{"compound": "triclinic Fe1 O6 Sb1 Sr2", "space_group": "#2", "method": "r2SCAN+U", "largest spin moment within a sphere [μB]": 4.01}
{"compound": "trigonal Ga1 In1 Ir1 O6", "space_group": "#163", "method": "r²SCAN", "largest spin moment within a sphere [μB]": 1.03}
{"compound": "triclinic Br5 Cu1 Fe1 K1", "space_group": "#1", "method": "r2SCAN+U+rVV10", "largest spin moment within a sphere [μB]": 3.63, "best other order less best altermagnet [meV per magnetic atom]": -12}
{"compound": "FeAuSn2", "space_group": "P-3m1", "method": "r²SCAN", "largest spin moment within a sphere [μB]": 2.64}
{"compound": "hexagonal ordered Sc5As1.5P1.5", "space_group": "#189", "method": "r²SCAN", "largest spin moment within a sphere [μB]": 0.23, "mean spin splitting in the top 1 eV of filled states [eV]": 0.002, "mean spin splitting in the bottom 1 eV of empty states [eV]": 0.003, "largest spin polarisation of a current [%]": 0.0, "best other order less best altermagnet [meV per magnetic atom]": 1.2}
{"compound": "monoclinic Ca1 Pa1 Rb2 Te4", "space_group": "#10", "method": "r2SCAN+rVV10", "largest spin moment within a sphere [μB]": 1.06}
{"compound": "MnN", "space_group": "P63/mmc", "method": "r²SCAN", "largest spin moment within a sphere [μB]": 3.19, "best other order less best altermagnet [meV per magnetic atom]": -64, "observed": "MnN (theta-MnN, tetragonally distorted NaCl type, I4/mmm): ordered moment = 3.3 μB (for Mn, 300 K, neutron powder diffraction)"}
{"compound": "tetragonal Co1 Cu2 Pt9", "space_group": "#123", "method": "r²SCAN", "largest spin moment within a sphere [μB]": 2.33}